At the PBE level, Pb3Sn2Se2Te3 (I4mm) (-1.5% uniaxial strain along [110]) shows a strain energy of 2.534 meV per atom and a uniaxial stress (+ tensile, − compressive) of -1.678 GPa. At the PET-OMat-S (machine-learned potential) level, galena (lead sulfide) (-0.5% biaxial strain parallel to (001)) (remark: without LO-TO splitting) shows a highest phonon wavenumber at q = 0 (without LO–TO splitting) of 53 cm-1. Experiment gives unstrained PbS (Fm-3m) a highest zone-centre phonon of 65 cm⁻¹ (at 300 K). According to PBE, orthorhombic scandium tantalate (Cmmm) has a lowest optical-branch frequency at the BZ center (negative for an imaginary mode) of -42.94 cm-1 and an average high-frequency dielectric constant of 5.282. According to PBE, triclinic hafnium zirconium oxide Hf3ZrO8 (P1) has a harmonic mean of the directional hole effective masses of 1.890 mₑ. According to PET-MAD-S 1.6 (machine-learned potential), tetragonal Hf4CN2 (I4/mmm) has an elastic constant C44 of 142.9 GPa, a VRH Poisson's ratio of 0.193, a polycrystalline longitudinal elastic wave velocity vl of 5.413 km/s, an aggregate shear-wave velocity VS of 3.337 km/s and a Debye temperature derived from elastic moduli of 460.1 K. At the PBEsol level, ZnSiN2 (R3m) (remark: doubtful) shows an average high-frequency dielectric constant of 6.102. According to LDA, PdPt3 (R-3m) has a computed band gap of 0.00 eV. At the WC level, pentlandite nonacobalt octasulfide shows an electronic density of states near the Fermi level (within about 0.4 eV) of 0.417 states/eV per atom. According to PBE, rhombohedral NaLiTaNbO6 (R3) ([0001] axis strained uniaxially by +1.2%) has a strain energy of 0.010 meV per atom and a uniaxial stress (+ tensile, − compressive) of 0.367 GPa. At the PBE level, orthorhombic Fe5SiC (Cmcm) shows a magnetization M of 1.31 μB/atom. At the Stillinger-Weber (force field) level, CdHgSeTe (P3m1) shows a volume per atom of 30.9 Å^3/atom. According to PBEsol+D3, a 2D sheet of antimony oxysulfide (uniaxial ΔL/L0 = +4.8% along the in-plane direction orthogonal to a shortest lattice vector) has a strain energy of 7.264 meV per atom and a 2D uniaxial stress σ (positive in tension) of 1.099 N/m. According to PBE, rocksalt tantalum carbide (Fm-3m) has a volume per atom of 11.1 Å^3/atom. In the lab, it shows a volume of 11.04 Å³/atom (diffraction). According to B3LYP, trigonal Sc2Ge2Te5 (P-3m1) ([1-100] axis strained uniaxially by -4.5%) has a computed band gap of 1.14 eV. At the LDA level, a 2D sheet of zirconium tin sulfide ZrSn3S8 shows an ionization potential (IP) of 6.80 eV. According to PBEsol, Si2GeSn (Pmm2) (+3% biaxial strain in the (001) plane) has a strain energy of 15.05 meV per atom and a ⟨σ∥⟩ (tension positive) of 3.264 GPa. According to LDA, FeSi-type AuBe has an electronic density of states near the Fermi level (within about 0.2 eV) of 0.225 states/eV per atom. According to PBE+U, orthorhombic strontium scandium vanadium oxide Sr2ScVO5 (Ima2) has a magnetization M of 0.22 μB/atom. According to SevenNet-l3i5 (machine-learned potential), SnSiGe2 (P-4m2) has a volume per atom of 25.2 Å^3/atom. According to PET-OMat-S (machine-learned potential), CuO (P42/mmc) (+1.5% biaxial strain in the (001) plane) (remark: without LO-TO splitting) has a highest phonon wavenumber at q = 0 (without LO–TO splitting) of 523 cm-1. In the lab, unstrained CuO (monoclinic tenorite, C2/c) shows a highest zone-centre phonon of 633.5 cm⁻¹ (powder, in situ Raman). According to PBE+U, monoclinic barium manganese cobalt oxide Ba6MnCo3O12 (C2) has a volume per atom of 14.7 Å^3/atom. According to MACE-MPA-0 (machine-learned potential), layered perovskite Sr2RuO4 (I4/mmm) (+0.8% biaxial strain in the (001) plane) has a volume per atom of 14.2 Å^3/atom. When unstrained Sr2RuO4 (I4/mmm) is measured, the volume is 13.55 Å³/atom (100 K, diffraction). According to PBE, monoclinic calcium vanadium nitride Ca2VN3 (C2/c) (under an applied pressure of 4 GPa) has a computed band gap of 1.77 eV. According to revPBE, HfWO5 (Pmma) has a computed minimum vertical band gap of 0.177 eV. According to PBE, orthorhombic tungsten molybdenum oxide W2MoO9 (Cmmm) (+3.6% biaxial strain parallel to (001)) has a distance from oxygen to the furthest atom in its first coordination sphere of 1.976 Å and an out-of-plane strain normal to (001) of -0.412 %. According to rev-vdW-DF2, Si4C3Ge (P3m1) has a lattice constant a of 3.047 Å, a c-axis length of 13.29 Å, a mass density of 3.434 g cm⁻³ and an average nearest-neighbor distance of 1.957 Å. According to PBE, Ba4Ni9In13 (P-6m2) has a formation energy of -0.22 eV atom⁻¹. At the PBEsol level, tetragonal Fe2Co3Ni3 intermetallic (P-4m2) (-0.8% biaxial strain parallel to (001)) shows an electronic density of states near the Fermi level (within about 0.2 eV) of 0.756 states/eV per atom, a spin polarisation of the electronic states near the Fermi level of -59.09 %, a largest local spin magnetic moment μ_spin of 2.704 μ_B, a strain energy of 1.513 meV per atom and a ⟨σ∥⟩ (tension positive) of -2.272 GPa. According to r²SCAN, tetragonal SnGeSi14 (P-42m) ([100] axis strained uniaxially by -4.5%) (remark: doubtful: so small a gap may close between the k-points) has a computed band gap of 0.08 eV. At the PBEsol level, tetragonal strontium titanium niobium oxide Sr2TiNbO6 (P4/mmm) (+2.4% biaxial strain parallel to (110)) shows an out-of-plane strain normal to (110) of -1.185 %. At the LDA level, hexagonal calcium silver gold phosphide Ca2AgAuP2 (P-6m2) (remark: doubtful) shows an electronic density of states near the Fermi level (within about 0.2 eV) of 0.044 states/eV per atom. According to PBE, B2 AlRu (Pm-3m) has an electronic density of states near the Fermi level (within about 0.2 eV) of 0.805 states/eV per atom and an avg. Fermi velocity vF of 5.485 10⁵ m/s.